Simulation summary

We ran the Hubbard-I limit (on PBEsol, with multiplets scaled to measurement) on SmZn2Ge2 (space group I4/mmm) and found that its Hubbard-I f-ion valence is 3 and its valence-band-to-f charge-transfer energy in the Hubbard-I approximation is 0.6 eV.
We ran PBE on Ruddlesden-Popper ZrBa<sub>2</sub>S<sub>4</sub> and found that its formation enthalpy is -1.94 eV/atom.
We ran r2SCAN+rVV10 on InCrBr3 (space group P21/c) and found that its formation enthalpy is -0.89 eV/atom.
We ran r2SCAN+U on manganese(III) fluoride (space group C2/c, monoclinic) and found that its density is 3.69 g cm⁻³ and its decomposition energy (negative if stable) is -92 meV per atom. As measured, it has a density of 3.701 g/cm³ (monoclinic, VF3 type, powder, 291 K, X-ray diffraction).
We ran HSE06 on the calcium zinc oxide Ca<sub>4</sub>ZnO<sub>5</sub> (space group P3m1, trigonal) and found that its computed energy band gap is 3.28 eV.
We ran r2SCAN+rVV10 on CdRuBr6 (space group P312) and found that its largest atom-resolved magnetic moment is 1.32 Bohr magnetons, its volume magnetization μ<sub>0M</sub> is 0.00 T and its E(lowest non-FM order) − E(FM) is -7.9 meV per magnetic atom.
We ran r2SCAN+U on the sodium cadmium oxide Na<sub>2</sub>CdO<sub>2</sub> (space group Cc, monoclinic) and found that its density is 4.28 g cm⁻³ and its decomposition energy (negative if stable) is 17 meV per atom.
When U3BiN (space group Pm-3m) is calculated with r2SCAN+rVV10, the largest atom-resolved magnetic moment is 2.24 Bohr magnetons, the volume magnetization μ<sub>0M</sub> is 1.05 T, the magnitude of the spin polarisation P at the Fermi energy is 43 % and the E(lowest non-FM order) − E(FM) is 49 meV per magnetic atom.
We ran r²SCAN on TlOs<sub>2</sub>O<sub>8</sub>P (space group I4/mmm, tetragonal) and found that its magnetization M is 0.00 μB/atom.
We ran r²SCAN on lithium tetrafluoroaluminate (space group Cmcm, orthorhombic) and found that its density is 2.79 g cm⁻³, its decomposition energy (negative if stable) is 53 meV per atom and its cohesion energy is 5.05 eV/atom.
We ran r²SCAN on the potassium iron oxide K<sub>4</sub>Fe<sub>2</sub>O<sub>3</sub> (space group Ama2, orthorhombic) and found that its formation enthalpy is -1.16 eV/atom.
We ran r²SCAN on the calcium tin hydride Ca<sub>3</sub>SnH<sub>2</sub> (space group Cmcm, orthorhombic) and found that its optical dielectric constant calculated with r2SCAN is 11.37.
We ran r2SCAN+U on the aluminum chromium vanadium oxide AlCrV<sub>2</sub>O<sub>6</sub> (space group R3, rhombohedral) and found that its magnetization M is 0.00 μB/atom.
When the potassium sodium cobalt chloride K<sub>2</sub>NaCoCl<sub>6</sub> (space group C2/m, monoclinic) is calculated with r2SCAN+rVV10, the formation enthalpy is -1.71 eV/atom.
When Sc<sub>4</sub>AsP<sub>2</sub> (space group I-42d, tetragonal) is calculated with r²SCAN, the magnetization M is 0.00 μB/atom.
We ran r²SCAN on CaSiN2 (space group Pna21) and found that its density is 3.22 g cm⁻³ and its cohesion energy is 5.51 eV/atom.